DFT results

rVV10 run on full-Heusler Mn₂VAl finished: formation energy from the elements = -0.33 eV/atom
HSE06, corrected for spin-orbit coupling run on rhombohedral antimony(III) iodide finished: calculated smallest direct band-gap energy Eg,dir = 2.79 eV [measured: band gap = 2.3 eV]
rVV10 run on Re₂Al (space group I4/mmm, tetragonal) finished: formation energy from the elements = -0.23 eV/atom
HSE06+D3 run on Ni₂B (dinickel boride) (space group I4/mcm, tetragonal) finished: V/N = 8.2 Å³ per atom [measured: volume = 8.82 Å³/atom (diffraction)]
HSEsol run on spinel CdCr2O4 (space group Fd-3m) finished: Cr spin magnetic moment ms = 2.46 μB
B3LYP run on rhombohedral tetraboron carbide (space group R3̄m, rhombohedral) finished: polycrystalline shear modulus G = 198 GPa, effective isotropic Young modulus Y = 460 GPa, Poisson's ratio of a randomly oriented polycrystal = 0.165, elastic stiffness constant C11 = 523 GPa, elastic stiffness constant C12 = 97.5 GPa, elastic stiffness constant C13 = 67.1 GPa [measured: shear modulus = 186 GPa (300 K), Young's modulus = 441 GPa (298 K), Poisson's ratio = 0.185 (ceramic, 298 K, hot-pressed, 97% purity, about 99% dense, unstressed, ultrasonic pulse-echo)]
DFT-LDA run on Ce₈Sb₂S₁₅ (space group I4₁cd, tetragonal) finished: Ce spin magnetic moment ms = 0.87 μB
revPBE run on monoclinic tungsten(IV) oxide (space group P2₁/c, monoclinic) finished: cell parameter a = 5.640 Å, lattice parameter b = 4.959 Å, lattice constant c = 5.732 Å, β = 120.84 ° [measured: a = 5.575, b = 4.9, c = 5.663 Å (polycrystal, powder X-ray diffraction, on the paper's own axes)]
RPBE run on CuFeS2 (space group I-42d) finished: Fe spin magnetic moment ms = 3.10 μB [measured: ordered moment = 3.57 μB (for Fe, at 4.2 K, by neutron diffraction, on a powdered natural specimen)]
r2SCAN+D3 run on zinc-blende ZnS (space group F-43m) finished: B0 = 82 GPa [measured: bulk modulus = 76.5 GPa (sphalerite, isothermal)]
DFT (PBE) run on Ba3NiTa2O9 (space group P-3m1) finished: V/N = 13.8 Å³ per atom [measured: volume = 13.53 Å³/atom (diffraction)]
revPBE run on diaspore (AlO(OH)) (space group Pnma) finished: elastic stiffness constant C33 = 215 GPa, elastic stiffness constant C44 = 87.1 GPa, elastic stiffness constant C66 = 112 GPa
BLYP run on zincblende mercury(II) telluride finished: zone-center TO phonon frequency = 81.8 cm⁻¹ [measured: zone-centre TO phonon = 116 cm⁻¹]
PBE+D3 run on cubic perovskite thallium manganese trichloride (space group Pm3̄m, cubic) (remark: D3 may have made this false; in its own antiferromagnetic order) finished: net spin moment = 0.00 μ_B/atom
BEEF-vdW run on orthorhombic silicon(IV) selenide finished: formation energy from the elements = -0.44 eV/atom [measured: formation enthalpy = -180 kJ/mol (298 K, thermochemical tables)]
B3LYP run on double perovskite barium yttrium tantalate (space group Fm3̄m, cubic) finished: formation energy from the elements = -3.47 eV/atom
r2SCAN meta-GGA run on fcc palladium monohydride finished: B0 = 188 GPa [measured: bulk modulus = 187 GPa (polycrystal, X-ray diffraction in a diamond anvil cell)]
r2SCAN0 run on Ba₃ThSe₇ (space group Imm2, orthorhombic) finished: calculated smallest direct band-gap energy Eg,dir = 2.80 eV
HSE06+D3 run on manganese(II) metasilicate clinopyroxene (remark: D3 may have made this false; in its own antiferromagnetic order) finished: net spin moment = 0.00 μ_B/atom
revTPSS run on A15 Ti₃Ir (space group Pm3̄n, cubic) finished: cell parameter a = 4.969 Å [measured: a = 5.007 Å (Cr3Si type (A15))]
B3LYP run on perovskite potassium trifluoromagnesate (remark: the highest of several) finished: zone-centre longitudinal optic mode frequency = 535 cm⁻¹
optB86b-vdW run on sulvanite-type copper niobium selenide finished: formation energy from the elements = -0.48 eV/atom
LAK run on CaTi2O4-type magnesium chromite finished: polycrystalline shear modulus G = 99.3 GPa, effective isotropic Young modulus Y = 255 GPa, Poisson's ratio of a randomly oriented polycrystal = 0.285, elastic stiffness constant C11 = 394 GPa, elastic stiffness constant C12 = 104 GPa, elastic stiffness constant C13 = 66.9 GPa
HSEsol run on cubanite (CuFe2S3) (space group Pnma) finished: formation energy from the elements = -0.64 eV/atom
HSE06 hybrid DFT run on orthorhombic CaZrO3 (space group Pnma) finished: cell parameter a = 5.757 Å, lattice parameter b = 8.004 Å, lattice constant c = 5.576 Å [measured: a = 5.759, b = 8.007, c = 5.583 Å (diffraction, on the paper's own axes)]
PBE0 run on La₃Ni (space group Pnma, orthorhombic) finished: V/N = 31.0 Å³ per atom
r2SCAN meta-GGA run on LiCaAlF6 (space group P-31c) finished: V/N = 11.5 Å³ per atom [measured: volume = 11.63 Å³/atom (diffraction)]
revPBE run on antifluorite dimagnesium germanide finished: polycrystalline shear modulus G = 41.0 GPa, effective isotropic Young modulus Y = 95.5 GPa, Poisson's ratio of a randomly oriented polycrystal = 0.165, elastic stiffness constant C11 = 104 GPa, elastic stiffness constant C12 = 19.2 GPa, elastic stiffness constant C13 = 19.2 GPa [measured: shear modulus = 46.9 GPa (single crystal, isotropic average of measured single-crystal elastic constants), C11 = 117.9 GPa (sound velocities), C12 = 23 GPa]
r2SCAN+D4 run on Ca4Al6WO16 (space group I-43m) finished: cell parameter a = 9.336 Å [measured: a = 9.29 Å (diffraction)]
r2SCAN meta-GGA run on chalcopyrite copper thiogallate (remark: without LO-TO splitting) finished: ω_max(Γ) = 361 cm⁻¹ [measured: highest zone-centre phonon = 372 cm⁻¹ (chalcopyrite, Raman spectroscopy)]
rVV10 run on half-Heusler TiCoSn finished: cell parameter a = 5.986 Å [measured: a = 5.997 Å (diffraction)]
MS2 run on As2O5 (space group P212121) finished: V/N = 12.1 Å³ per atom [measured: volume = 12.07 Å³/atom (diffraction)]